When Na₄WO₅ in #2 is calculated with r2SCAN meta-GGA, the compression modulus is 70 GPa.
We ran r2SCAN+rVV10 on Na₁₅Ba₁₂HfAs₁₆ in #1 and found that its compression modulus is 33 GPa.
We ran r2SCAN+rVV10 on Zn₂SiS₄ in #82 and found that its compression modulus is 57 GPa.
We ran r2SCAN meta-GGA on calcite-type TiBO₃ and found that its volume per atom is 9.4 Å³ per atom. As measured, it has a volume of 9.42 Å³/atom (diffraction).
When ZnTiNb₂O₈ in #15 is calculated with HSE06 hybrid DFT, the net magnetization is 0.00 μ_B/atom.
We ran r2SCAN meta-GGA on CaTe3O8 in C2/c and found that its STH level depth is 1.27 eV, its self-trapped hole (STH) binding energy is 0.41 eV and its depth of the self-trapped hole level on O is 0.00 eV.
When HfNbGaC in #164 is calculated with r2SCAN meta-GGA, the enthalpy of formation is -0.72 eV/atom.
We ran r2SCAN meta-GGA on a C interstitial in Hf₂Zr₂O in #123 and found that its binding energy E_b of one inserted C atom is 1.68 eV, its effective volume of one added carbon atom is 4.1 Å^3 and its M_tot(host cell + one C atom) − M_tot(host cell) is 0.00 μB.
We ran HSE06 hybrid DFT on trirutile-type Li₂TiF₆ and found that its enthalpy of formation is -3.40 eV/atom.
When a Bi₃SbTe₆(40-1) slab in #8 is calculated with r2SCAN+D4, the surface energy γ is 0.30 J m-2.
We ran r2SCAN meta-GGA on FeCo₅ in #65 and found that its modulus of rigidity is 79 GPa and its modulus of elasticity in tension is 210 GPa.
When a B interstitial in HfPd₆Sn in #123 is calculated with r2SCAN meta-GGA, the binding energy E_b of one inserted B atom is -0.39 eV, the effective volume of one added boron atom is 9.2 Å^3 and the M_tot(host cell + one B atom) − M_tot(host cell) is 0.00 μB.